Calculated properties

At the hybrid DFT (HSE06) level, InS (P6₃/mmc) shows a calculated lowest direct bandgap of 1.69 eV. When InS (orthorhombic, Pnnm) is measured, the smallest direct gap is 2.58 eV (single crystal, 10 K, optical absorption). At the r2SCAN+rVV10 level, a (0001) slab of Mg₃Cs₄GeI₁₂ (R3̄m) shows a γ_surf of 0.23 J/m². According to DFT (r2SCAN), a (0001) slab of ordered InAs₁.₅P₁.₅ (R3m) (remark: on the InP3 side of (0001), nearest to In and P) has a dissociative chemisorption energy of CH₄ with fragments on neighbouring sites at the r²SCAN level of 0.04 eV. According to DFT (r2SCAN), Be₃Cr₃C (Fd3̄m) has a largest local moment of 1.65 Bohr magnetons, a net magnetization of 0.00 T, a magnitude of the spin polarization at the Fermi level of 0.00 % and an E(lowest non-FM order) − E(FM) of -66 meV per magnetic atom. According to r2SCAN+rVV10, a (1 0 0) slab of Ga₂Ba₂Se₅ (Pbca) has a VBM depth below vacuum of 4.67 eV. According to DFT (r2SCAN), a (1 1 1) slab of CsCl-type ReTi has a γ_surf of 3.07 J/m². According to DFT (r2SCAN), Y5SiSe4 (Immm) has a magnetic moment of 0.00 μB/atom. At the DFT-PBEsol level, SrCaCu4 (Imm2) shows an atomic volume of 18.8 Å^3/atom. At the the study of adsorption in HSE06 (starting from r2SCAN's structures) level, the (010) surface of ZrSi2 (Cmcm) shows a HSE06 adsorption energy of H of -0.33 eV, a HSE06 adsorption energy of N of -0.75 eV and a ΔΔE_ads(H − N) from HSE06 hybrid DFT of 0.42 eV. According to DFT (r2SCAN), RuTaTe₄ (Pmn2₁) has a D_calc of 8.04 g/cm3, a signed distance to the hull of all other phases (positive above) of 17 meV per atom, a cohesive energy Ec of 4.28 eV per atom and an electronic DOS g(EF) of 0.42 per eV per atom. According to DFT (r2SCAN), MnAu6Al2 (C2/m) has a formation enthalpy of -0.31 eV per atom. At the NEVPT2 level, ScAlF6 (R-3) shows an energy of the ⁴T2 crystal-field band of trivalent chromium of 1.80 eV and a position of the Cr³⁺ ⁴T_1(⁴F) absorption band of 2.78 eV.